DFT results

r2SCAN+rVV10 predicts that BiAuS2 (bismuth gold sulfide) [P2/c, no. 13] has a field gradient Vzz (Bi) of -13.0 ×10²¹ V/m², a field gradient's asymmetry (Bi) of 0.67, a quadrupole coupling size (Bi) of 133 MHz, a highest NQR line (Bi) of 21.3 MHz, a field gradient Vzz (S) of -4.77 ×10²¹ V/m² and a field gradient's asymmetry (S) of 0.71. r2SCAN gives intermetallic Ti4Zn5Ga [C2/m, no. 12] an elastic constant (C46) of 10.1 GPa. r2SCAN shifted to the HSE06 gap predicts that KCaAsO4 [Cmcm, no. 63] has an onset of direct absorption at 1 per μm of 6.31 eV, a calculated onset above band gap of 0.55 eV, an onset of direct absorption at 10 per μm of 6.89 eV, a direct absorption at 589 nm of 0.00 per μm and an efficiency of an ideal solar cell 0.5 μm thick by direct absorption of 0.0 %. r2SCAN gives intermetallic Nb5PdAu4 [P4/mmm, no. 123] a states at the Fermi level of 0.73 per eV per atom. r2SCAN gives intermetallic TiNiRhGa [I-4m2, no. 119] a formation energy of -0.72 eV per atom. r2SCAN+rVV10 gives Na3Nd2DySe6 (sodium neodymium dysprosium selenide) [C2/m, no. 12] (remark: 4f levels left out) a calculated least direct gap of 2.47 eV. r2SCAN+rVV10 gives Ba5P4 (barium phosphide) [Pnma, no. 62] a volume of 32.2 Å³ per atom. When it is measured, the volume is 32.10 Å³/atom (diffraction). r2SCAN predicts that ScZnGa [P-6m2] has a formation energy of -0.57 eV per atom. r2SCAN+rVV10 predicts that RbTlSiS3 [C2/m, no. 12] has an electron density of states mass of 1.5 m_e, an effective density of conduction states at 300 K of 4.8e+19 per cm³, a distance to the next conduction band of 1.00 eV, a hole mass of 1.1 m_e, a hole density of states mass of 2.2 m_e and an effective density of valence states at 300 K of 8.2e+19 per cm³. r2SCAN predicts that Au4Ga3Sb3 (gold gallium antimonide) [P3m1, no. 156] has a width of hyperbolic range of 0.00 eV and a mean interband ε2 from 800 to 2500 nm of 67. r2SCAN+rVV10 gives K6BaI8 (potassium barium iodide) [Fm-3m, no. 225] a formation energy of -1.75 eV per atom. r2SCAN gives intermetallic ZrZn4 [Fm-3m, no. 225] a states at the Fermi level per eV per atom of its element (Zr 4d) of 0.70 and a states at the Fermi level per eV per atom of its element (Zn 3d) of 0.008.